At the PBEsol level, monoclinic Li2OsRuF12 (#5) shows a cell volume per atom of 11.9 Å3/atom.
At the r2SCAN level, cubic ReSTe (#216) (+1% biaxial strain in the (111) plane) shows a cell volume per atom of 22.0 Å3/atom. Experimentally, unstrained ReSTe (F-43m) has a volume of 21.11 Å³/atom (296 K, diffraction).
According to LDA, Na2MnSnSe4 (I-4) has a cell volume per atom of 26.7 Å3/atom.
According to PBEsol, tetragonal Zn2SnO4 (zinc orthostannate) (#122) (at 2.5 GPa) has a cell volume per atom of 11.5 Å3/atom.
At the HSE06 level, PuZn2 (Fd-3m) shows a cell volume per atom of 19.6 Å3/atom. Measurements on PuZn2 (Fd-3m) find a volume of 19.47 Å³/atom (diffraction).
According to HSE06+D3(BJ), trigonal TaSn2Pt2Se10 (#164) has a cell volume per atom of 21.7 Å3/atom.
According to r2SCAN, rhombohedral Hf6CSb (#148) has a cell volume per atom of 20.0 Å3/atom.
According to r2SCAN, Sr2PbO4-type cadmium stannate has a cell volume per atom of 12.8 Å3/atom. Experiment gives it a volume of 12.51 Å³/atom (diffraction).
According to rVV10, CdI2-type nickel ditelluride has a cell volume per atom of 24.0 Å3/atom. When NiTe2 (P-3m1) is measured, the volume is 22.94 Å³/atom (diffraction).
At the SCAN level, orthorhombic LaSO (#64) (-1.2% biaxial strain in the (010) plane) shows a cell volume per atom of 19.1 Å3/atom. In the lab, unstrained LaSO (Cmce) shows a volume of 19.43 Å³/atom (diffraction).
At the OFR2 level, rhombohedral MgSn2Sb2 (#166) shows a cell volume per atom of 27.6 Å3/atom.
According to PBEsol, orthorhombic MgCd3Te4 (#25) has a cell volume per atom of 34.1 Å3/atom.
At the PBEsol level, Hf2FeCoNi2GaAl (Pmm2) shows a cell volume per atom of 13.4 Å3/atom.
At the PBEsol+D3(BJ) level, monoclinic InTe (indium monotelluride) (#12) shows a cell volume per atom of 32.3 Å3/atom. Experimentally, InTe (Fm-3m) has a volume of 29.22 Å³/atom (diffraction).
According to r2SCAN, rhombohedral Ca4RhAg3 (#166) has a cell volume per atom of 23.5 Å3/atom.
According to r2SCAN, alpha-SrSiO3 (C2/c) (-1.5% biaxial strain in the (010) plane) has a cell volume per atom of 14.7 Å3/atom. As measured, unstrained SrSiO3 (C2/c) has a volume of 14.92 Å³/atom (293 K, diffraction).
At the PET-OMAD-S (machine-learned potential) level, Ti2PdNi3Al2 (P3m1) (-2% uniaxial strain along [1-100]) shows a cell volume per atom of 13.5 Å3/atom.
At the r2SCAN level, cubic ScPb2TaO6 shows a cell volume per atom of 13.5 Å3/atom.
According to PET-OMat-S (machine-learned potential), Ca3Cu3Ga6Sn2Si (C2) (at 3 GPa) has a cell volume per atom of 19.2 Å3/atom.
At the r2SCANh level, rock-salt CdS (Fm-3m) (at 2.5 GPa) shows a cell volume per atom of 19.7 Å3/atom. Experiment gives CdS (F-43m) at ambient pressure a volume of 24.81 Å³/atom (diffraction).
According to PET-OMat-S (machine-learned potential), trigonal Fe3Co2 (#164) (-3% biaxial strain in the (0001) plane) has a cell volume per atom of 12.3 Å3/atom.
According to CHGNet 0.3.0 (machine-learned potential), Co4CuAl5 (R-3m) has a cell volume per atom of 11.9 Å3/atom.
According to r2SCAN, monoclinic TaPt2S4Te2 (#12) has a cell volume per atom of 23.8 Å3/atom.
At the rigid-ion Morse (force field) level, rhombohedral Mg4Zn3O7 (#166) shows a cell volume per atom of 9.3 Å3/atom.
At the mBEEF level, PbCdF4 (P4/mmm) (at 15 GPa) shows a cell volume per atom of 13.6 Å3/atom.
At the PBEsol level, cubic AgBC4N4 (silver tetracyanoborate) (#215) shows a cell volume per atom of 18.4 Å3/atom.
According to PBEsol, monoclinic Au2Te2Se (#12) (remark: doubtful: the cells may differ in a second way, such as a distortion that only some of them made, so their differences needn't come from the stated change) has a cell volume per atom of 23.1 Å3/atom.
According to r2SCAN, monoclinic ZrScRu7 (#8) has a cell volume per atom of 15.8 Å3/atom.
According to HSE06, tetragonal Cs2AuH5 (#107) has a cell volume per atom of 23.6 Å3/atom.
According to SevenNet-l3i5 (machine-learned potential), orthorhombic Nb7In (#65) (at 3 GPa) has a cell volume per atom of 18.4 Å3/atom.
According to SevenNet-l3i5 (machine-learned potential), monoclinic TiCr2MnO8 (#8) has a cell volume per atom of 11.8 Å3/atom.
At the r2SCAN level, tetragonal Ag2CuSn2 (#107) shows a cell volume per atom of 19.9 Å3/atom.